DFT results

ZrInSeS [#160], Nb$_\text{Zr}$ defect, on 1 of 7 sublattice sites
functional: DFT (PBEsol)
lattice parameter along the a axis: 3.561 Å
c-axis lattice parameter: 24.35 Å
mean distance between the dopant and its 6 nearest neighbours: 2.579 Å
relative change in volume per atom: -1.392 %

Y$_{3}$Mn$_{3}$S$_{8}$ [#166], Ni$_\text{Mn}$ defect (4-fold site), on 1 of 6 sublattice sites
functional: r2SCAN meta-GGA
remark: not the ground state; doubtful: the run may have ended in a false, metastable or unconverged electronic or spin state
average DOS within approximately ±0.4 eV of the Fermi level: 0.264 states/eV per atom
spin polarization around the Fermi energy: 30.50 %
total magnetic moment per cell: 24.79 Bohr magnetons
highest spin moment of any atom: 4.353 Bohr magnetons

Ta$_{2}$Nb [#139], (100) facet, slab thickness = 8.2 Å
functional: HSE06 hybrid DFT
remark: doubtful: it includes the strain energy of another functional's geometry
surface energy σ: 2.5 J/m²

SrNi$_{4}$O$_{8}$ [#166]
functional: DFT (PBEsol)
remark: doubtful: the cell is unstable against strain in DFT
elastic tensor component C$_{11}$: 143.5 GPa
elastic tensor component C$_{12}$: 159.8 GPa
elastic tensor component C$_{13}$: 37.80 GPa
elastic tensor component C$_{33}$: 117.8 GPa
elastic tensor component C$_{44}$: 6.89 GPa

ScTi$_{3}$ [#194], Ti$_\text{i}^{0}$ defect, 24-atom cell, Ti-rich growth conditions
functional: vdW-DF3-opt1
remark: doubtful: it includes the strain energy of another functional's geometry
E$_{f}$: 1.7 eV

RbScHgBr6 [P312]
functional: PET-OMAD-S (machine-learned potential)
B$_{0}$: 12 GPa

Mo$_{2}$CrRuN$_{4}$ [#164], Cl$_\text{N}$ defect (next to 3 Mo and 3 Ru), on 1 of 16 sublattice sites
functional: PBEsol+DMFT
largest local d moment surviving at long times in the paramagnet: 1.724 Bohr magnetons
maximum equal-time d-shell moment: 2.457 Bohr magnetons

Bi$_{4}$Te$_{2}$S [#12]
functional: rev-vdW-DF2
average volume per atom: 33 Å^3/atom

YGaSe$_{2}$ [#166], (11$\bar{2}$0) facet, slab thickness = 10.1 Å
functional: HSE06 hybrid DFT
calculated electronic band gap: 1.1 eV

ordered Hf$_{0.8}$Zr$_{0.2}$Fe [#123]
functional: HSE06 hybrid DFT
calculated electronic band gap: 0.0 eV

ScPd4As2 [P42/mnm], (001) surface, 8.0 Å film
functional: DFT-LDA
remark: doubtful: it includes the strain energy of another functional's geometry
surface energy σ: 1.5 J/m²

YNi2Al2 [I4/mmm], (100) surface, 3.9 Å film
functional: r²SCAN+rVV10
calculated electronic band gap: 0.0 eV

Cu$_{5}$GaAl$_{2}$ [#139], (100) facet, slab thickness = 6.3 Å
functional: HSE06 hybrid DFT
remark: doubtful
E$_{vac}$ − E$_{F}$: 4.6 eV

MgPt$_{3}$O$_{8}$ [#166]
functional: B3LYP
calculated largest eigenvalue gap in the neighborhood of the Fermi level: 2.177 eV
calculated HOMO-LUMO gap: 0.291 eV

orthorhombic ZnGeN2 [Pna21]
functional: AK13
calculated electronic band gap: 2.7 eV
lab value: band gap 3.3 eV (orthorhombic, direct)

PtAg$_{3}$Zn$_{4}$, (110) film, around 8 angstroms thick, outermost silver swapped out for copper
functional: DFT (PBEsol)
E$_{vac}$ − E$_{F}$: 4.6 eV

Mg2Zr6Co5Ru3 [Pm]
functional: MACE-MPA-0 (machine-learned potential)
enthalpy of formation: -0.4 eV/atom

Ti$_{2}$Ge [#139], (001) facet, slab thickness = 7.1 Å
functional: DFT (PBEsol)
calculated electronic band gap: 0.0 eV

Cd2HgS2Te [I-4m2], Bi substituting for Te, 1 in 5
functional: DFT-LDA
remark: doubtful
total magnetic moment per cell: 0.040 Bohr magnetons
highest spin moment of any atom: 0.011 Bohr magnetons

TaMoN [#129]
functional: SevenNet-l3i5 (machine-learned potential)
enthalpy of formation: -0.8 eV/atom

LaIr2GaGe [P4/nmm], (100) surface, 10.5 Å film
functional: rev-vdW-DF2
E$_{vac}$ − E$_{F}$: 4.0 eV

ordered TaWSe$_{3.5}$Te$_{0.5}$ [#6], v$_\text{W}^{0}$ defect (next to 4 Se and 2 Te), 24-atom cell, μ$_{i}$ = μ$_{i}$(pure element)
functional: r2SCAN meta-GGA
remark: doubtful: it includes the strain energy of another functional's geometry
E$_{f}$: 2.4 eV

Cs$_{2}$HgClBr$_{3}$ [#71]
functional: BEEF-vdW
hole eff. mass (directional harmonic avg.): 0.864 mₑ

Hf4ZrS5Se5 [P3m1], I substituting for S (site 2 of 5), 1 in 15
functional: r²SCAN+D3(BJ)
remark: doubtful: the moment doesn't fit the electron count, so bands are partly filled on this k-mesh
total magnetic moment per cell: 0.564 Bohr magnetons
highest spin moment of any atom: 0.071 Bohr magnetons

AgRh$_{3}$Pt$_{5}$ [#42]
functional: r2SCAN meta-GGA
ρ: 17.18 g cm⁻³
mean nearest-neighbour (NN) spacing: 2.724 Å
lattice parameter along the a axis: 3.921 Å
unit cell dimension b: 11.75 Å
c-axis lattice parameter: 11.68 Å
average nearest-neighbor distance around Rh (CN = 12): 2.755 Å

ScV$_{2}$B$_{6}$ [#191], (10$\bar{1}$0) facet, slab thickness = 13.6 Å
functional: r2SCAN meta-GGA
calculated electronic band gap: 0.0 eV

scandium niobate [#15], (010) facet, slab thickness = 5.2 Å
functional: HSE06 hybrid DFT
remark: doubtful: the cells may differ in a second way, such as a distortion that only some of them made, so their differences needn't come from the stated change
calculated electronic band gap: 5.2 eV
lab value: bulk ScNbO4 (monoclinic wolframite-type, P2/c): band gap 4.8 eV (powder, UV-vis diffuse reflectance)

BaPd$_{2}$Sb$_{2}$ [#129], (100) facet, slab thickness = 9.4 Å
functional: HSE12s
calculated electronic band gap: 0.0 eV

MgSc2SnO6 [P-3m1], (10-10) surface, 5.8 Å film
functional: mBEEF
electron affinity: 3.9 eV

ordered Cd$_{0.8}$Zn$_{0.2}$Se$_{0.8}$S$_{0.2}$ [#1]
functional: Stillinger-Weber (force field)
isotropic aggregate V$_{S}$: 2.438 km s⁻¹
Debye temperature Θ$_{D}$ from the average sound velocity: 272.3 K

Sc$_{2}$HfB$_{6}$ [#191], v$_\text{Sc}^{0}$ defect, 27-atom cell, μ$_{i}$ = μ$_{i}$(pure element)
functional: HSE06 hybrid DFT
remark: doubtful: it includes the strain energy of another functional's geometry
E$_{f}$: 5.6 eV

La$_{2}$Ir$_{2}$Pt$_{2}$P$_{3}$ [#119], v$_\text{La}^{0}$ defect, calculated in a cell of 36 atoms
functional: HSE12
average DOS within approximately ±0.4 eV of the Fermi level: 0.184 states/eV per atom